When the Sn$_\text{Fe}$ defect in Rb$_{2}$LiFeF$_{6}$ (Fm$\bar{3}$m, no. 225) (1 in 4) is calculated with r2SCAN, the a-axis length is 8.226 Å, the mean distance between the dopant and its 6 nearest neighbours is 1.979 Å and the ΔV/V (per-atom volumes) is 1.852 %. We ran r2SCAN on the Mg$_\text{Ba}$ defect in rhombohedral BaTiO$_{3}$ (1 in 9) and found that its a-axis length is 5.653 Å, its lattice parameter c is 6.991 Å and its ΔV/V (per-atom volumes) is -0.961 %. When Zn substituting for Ag (6-fold site) in YAg5 (F-43m) (1 in 20) is calculated with r2SCAN, the a-axis length is 7.730 Å, the mean distance between the dopant and its 6 nearest neighbours is 2.653 Å and the ΔV/V (per-atom volumes) is -0.982 %. We ran HSE06 on MnSb2O6 (P-31m) and found that its a-axis length is 5.205 Å and its lattice parameter c is 4.687 Å. As measured, it has a = 5.207, c = 4.663 Å (298 K, diffraction). We ran r2SCAN on CoGa$_{2}$Al$_{6}$ (Immm, no. 71) and found that its a-axis length is 4.112 Å, its unit-cell edge length b is 5.953 Å, its lattice parameter c is 12.46 Å, its mass per unit volume is 3.921 g/cc, its average distance from each atom to its closest neighbor is 2.434 Å and its shortest nearest-neighbor distance is 2.363 Å. When Pd substituting for Cu (next to 4 Al and 8 Cu) in Cu5Al4 (I4/mmm) (1 in 15) is calculated with r2SCAN, the a-axis length is 7.883 Å, the lattice parameter c is 3.758 Å, the mean distance between the dopant and its 12 nearest neighbours is 2.635 Å and the ΔV/V (per-atom volumes) is 0.853 %. We ran r2SCAN on a sheet of InGa5Te3Se3 and found that its a-axis length is 3.979 Å, its unit-cell edge length b is 23.48 Å and its separation of the outermost nuclei along the surface normal is 5.493 Å. We ran r2SCAN on Ta$_{2}$Mn$_{3}$Ge (P6$_{3}$/mmc, no. 194) and found that its a-axis length is 4.896 Å and its lattice parameter c is 7.954 Å. We ran r2SCAN on the Li$_\text{Au}$ defect in TiAu$_{2}$ (I4/mmm, no. 139) (1 in 18) and found that its a-axis length is 3.423 Å, its lattice parameter c is 8.588 Å, its mean distance between the dopant and its 10 nearest neighbours is 2.799 Å and its ΔV/V (per-atom volumes) is -0.607 %. When the Nb$_\text{Ta}$ defect in TaNi$_{6}$Ga (P4/mmm, no. 123) (1 in 4) is calculated with r2SCAN, the a-axis length is 3.599 Å, the lattice parameter c is 7.112 Å, the mean distance between the dopant and its 12 nearest neighbours is 2.547 Å and the ΔV/V (per-atom volumes) is 0.043 %. We ran r2SCAN on Cd substituting for Zn in Sc2ZnSnN4 (Pm) (1 in 4) and found that its a-axis length is 5.371 Å, its unit-cell edge length b is 3.481 Å, its lattice parameter c is 6.070 Å, its mean distance between the dopant and its 4 nearest neighbours is 2.268 Å and its ΔV/V (per-atom volumes) is 1.754 %. We ran HSE06 on Ga2BAs2Sb (Imm2) and found that its a-axis length is 3.892 Å, its unit-cell edge length b is 11.63 Å, its lattice parameter c is 5.596 Å, its mass per unit volume is 5.533 g/cc, its average distance from each atom to its closest neighbor is 2.245 Å and its average distance from B to its 4 nearest neighbors is 2.206 Å. We ran r2SCAN on the Ag$_\text{Mg}$ defect in MgYAu$_{2}$ (P6$_{3}$/mmc, no. 194) (1 in 8) and found that its a-axis length is 4.641 Å, its lattice parameter c is 9.016 Å, its mean distance between the dopant and its 6 nearest neighbours is 2.842 Å and its ΔV/V (per-atom volumes) is -0.048 %. We ran r²SCAN+D3(BJ) on ZrPt$_{3}$S$_{2}$Se$_{6}$ (P3m1, no. 156) and found that its a-axis length is 3.692 Å and its lattice parameter c is 21.57 Å. We ran r2SCAN on Ge substituting for Si (site 3 of 3) in Ca2RhPt3Si4 (C222) (1 in 12) and found that its a-axis length is 5.808 Å, its unit-cell edge length b is 5.814 Å, its lattice parameter c is 10.16 Å, its mean distance between the dopant and its 5 nearest neighbours is 2.516 Å and its ΔV/V (per-atom volumes) is 0.661 %. When Co9B2Si4 (I-42m) is calculated with r2SCAN, the a-axis length is 8.479 Å and the lattice parameter c is 4.150 Å. We ran r2SCAN on RbKAuSb (Amm2) and found that its a-axis length is 6.777 Å, its unit-cell edge length b is 10.76 Å and its lattice parameter c is 7.921 Å. We ran r2SCAN on the I$_\text{S}$ defect in hexagonal CdS (1 in 24) and found that its a-axis length is 4.193 Å, its lattice parameter c is 6.836 Å, its mean distance between the dopant and its 4 nearest neighbours is 3.000 Å and its ΔV/V (per-atom volumes) is 2.446 %. We ran r2SCAN on the P$_\text{N}$ defect in H$_{4}$MnAs$_{3}$NS$_{6}$ (R3, no. 146) (1 in 4) and found that its a-axis length is 9.335 Å, its lattice parameter c is 11.15 Å, its mean distance between the dopant and its 4 nearest neighbours is 1.411 Å and its ΔV/V (per-atom volumes) is 1.907 %. We ran PBEsol on Ga$_{7}$AlAsSb$_{7}$ (R3m, no. 160) and found that its a-axis length is 4.289 Å and its lattice parameter c is 84.00 Å. When Ta$_{3}$Ru$_{2}$Al (P4/mmm, no. 123) is calculated with r2SCAN, the a-axis length is 2.987 Å, the lattice parameter c is 10.92 Å, the mass per unit volume is 13.16 g/cc, the average distance from each atom to its closest neighbor is 2.746 Å and the shortest nearest-neighbor distance is 2.642 Å. When the Te$_\text{Sb}$ defect in LaGaSbBi (C222$_{1}$, no. 20) (25% Te) is calculated with r2SCAN, the a-axis length is 4.471 Å, the unit-cell edge length b is 23.21 Å, the lattice parameter c is 4.511 Å, the mean distance between the dopant and its 2 nearest neighbours is 2.957 Å and the ΔV/V (per-atom volumes) is 0.470 %. We ran r2SCAN on MoFeIr$_{6}$ (P4/mmm, no. 123) (remark: not the ground state) and found that its a-axis length is 3.843 Å and its lattice parameter c is 7.665 Å. When a vanadium-on-molybdenum substitution in TaWMo$_{2}$Se$_{8}$ (Imm2, no. 44) (1 in 4) is calculated with r²SCAN+D3(BJ), the a-axis length is 3.344 Å, the unit-cell edge length b is 25.65 Å, the lattice parameter c is 5.795 Å, the mean distance between the dopant and its 6 nearest neighbours is 2.485 Å and the ΔV/V (per-atom volumes) is -0.526 %.